We ran PBE, Reuss's bound, as under hydrostatic pressure on NbSe₃ (P2₁/m) and found that its bulk modulus is 6 GPa.
When cubic LiI is calculated with BLYP, the bulk modulus is 17 GPa. Measurements on it find a bulk modulus of 17.26 GPa (NaCl structure, ultrasonic).
When Ca₂Fe₂O₅ (Pnma) is calculated with vdW-DF3-opt2, the bulk modulus is 128 GPa.
When Ca₃Cr₂Si₃O₁₂ garnet is calculated with B3LYP, the bulk modulus is 153 GPa. Experimentally, Ca3Cr2Si3O12 (Ia-3d) has a bulk modulus of 162 GPa (uvarovite, powder, isothermal, static compression).
We ran optB88-vdW on H-phase Ti₂CS and found that its bulk modulus is 182 GPa. In experiments on Ti2CS (P63/mmc), the bulk modulus is 191 GPa (MAX phase).
We ran MS2 on alpha-WB (I41/amd) and found that its bulk modulus is 368 GPa. Experimentally, it has a bulk modulus of 381 GPa (powder, radial X-ray diffraction in a diamond anvil cell to 36 GPa).
When fcc Ir is calculated with revPBE, the bulk modulus is 338 GPa. Experimentally, it has a bulk modulus of 339 GPa (fcc, high-pressure powder XRD).
When anti-NiAs-type CrH is calculated with HSE06+D3, the bulk modulus is 91 GPa. When it is measured, the bulk modulus is 248 GPa (298 K, DAC XRD compression).
We ran BEEF-vdW on hexagonal Fe₂P and found that its bulk modulus is 214 GPa. In the lab, it shows a bulk modulus of 165 GPa (powder).
When rock-salt VN (Fm-3m) is calculated with revTPSS, the bulk modulus is 293 GPa. In experiments on VN (B1, Fm-3m), the bulk modulus is 268 GPa (film on MgO substrate, may not reflect bulk value).
When cyanospinel K₂Zn(CN)₄ is calculated with r²SCAN+D4, the bulk modulus is 20 GPa.
When gray As (R-3m) is calculated with revPBE+D3, Reuss's bound, as under hydrostatic pressure, the bulk modulus is 59 GPa. In experiments on As (R-3m), the bulk modulus is 59 GPa.
When sphalerite ZnTe is calculated with vdW-DF-cx, the bulk modulus is 48 GPa. In the lab, it shows a bulk modulus of 51 GPa.
We ran PBE0 on BiCuOSe (P4/nmm) and found that its bulk modulus is 88 GPa. As measured, BiCuOSe (P4/nmm) has a bulk modulus of 83 GPa (powder, synchrotron XRD in diamond anvil cell).
When alpha-MoSi₂ is calculated with rev-vdW-DF2, the bulk modulus is 206 GPa. In the lab, MoSi2 (I4/mmm) shows a bulk modulus of 193.5 GPa (tetragonal, sample density 6.041 g/cm3, about 97% dense).
When spinel FeV₂O₄ is calculated with GGA-PBE, the bulk modulus is 183 GPa.